DFT results

- PdCu<sub>3</sub> (I4/mmm): r²SCAN basal-plane resistivity scaling figure of merit (ρ<sub>0λ</sub>) 9.220 10⁻¹⁶ Ω m², ρλ figure of merit for c-axis transport 7.801 10⁻¹⁶ Ω m²
- V3Fe (Pm-3n), -0.75% biaxial strain in the (001) plane: PET-OMat-S (machine-learned potential) volume 12.4 A^3/atom
- Ba<sub>2</sub>HfOS<sub>3</sub> (Immm): HSE06 theoretical lowest direct bandgap 2.618 eV, orientationally averaged effective hole mass (harmonic average) 0.631 m_0, Hill-averaged shear modulus G<sub>H</sub> 38.87 GPa, E<sub>VRH</sub> 99.06 GPa, ν<sub>H</sub> 0.274, longitudinal sound velocity v<sub>l</sub> (polycrystalline) 4.746 km/s
- CaMgSi2Al (I-4m2): PBEsol basal-plane resistivity scaling figure of merit (ρ<sub>0λ</sub>) 21.29 10⁻¹⁶ Ω m², ρλ figure of merit for c-axis transport 8.544 10⁻¹⁶ Ω m², ν<sub>H</sub> 0.350, longitudinal sound velocity v<sub>l</sub> (polycrystalline) 6.130 km/s, aggregate shear-wave velocity V<sub>S</sub> 2.946 km/s, θ<sub>D</sub>^el 365.7 K
- LaY5Cl6 (Cm): rVV10 average distance from Y to its 3 nearest neighbors 2.786 Å, average distance from La to its 3 nearest neighbors 2.946 Å
- MgTiAu<sub>4</sub> (Cmmm): r²SCAN+SOC formation enthalpy -0.54 eV atom⁻¹
- Fe<sub>4</sub>CoNi (P2/m): PBEsol volume 11.1 A^3/atom
- CdSnPAs (R3m): r²SCAN+SOC density of states N(E) averaged over approximately E<sub>F</sub> ± 0.2 eV 0.055 states/eV per atom
- YScIn6 (P4/mmm): LDA volume 22.5 A^3/atom
- Ga2GeS (I-42d): mBJ effective mass of electrons 0.12 m_0
- MgZnO<sub>2</sub> (C222), cell parameters taken from CdZnO<sub>2</sub>: HLE16 theoretical electronic band gap 3.35 eV [experimental value: MgZnO2 (alloy, P63mc): band gap = 4.5 eV (film)]
- Cs<sub>4</sub>TlCl<sub>5</sub> (I4), under uniaxial strain of -2.4% in the [100] direction: r²SCAN lowest Γ-point phonon frequency excluding acoustic modes (imaginary reported as negative) 31.48 cm⁻¹, average high-frequency dielectric constant 2.577, orientationally averaged refractive index in the long-wavelength limit 1.605